Compound & Space group & Theory & Volume [Å³ per atom] & expt. \\
\hline
Ga3Al2Bi2Sb3 & C2 & PBEsol & 30.0 & - \\
RbYS$_2$ (rubidium yttrium sulfide) & #164 & HSE06 & 27.6 & RbYS2 (R-3m): volume 26.95 Å³/atom (302 K, diffraction) \\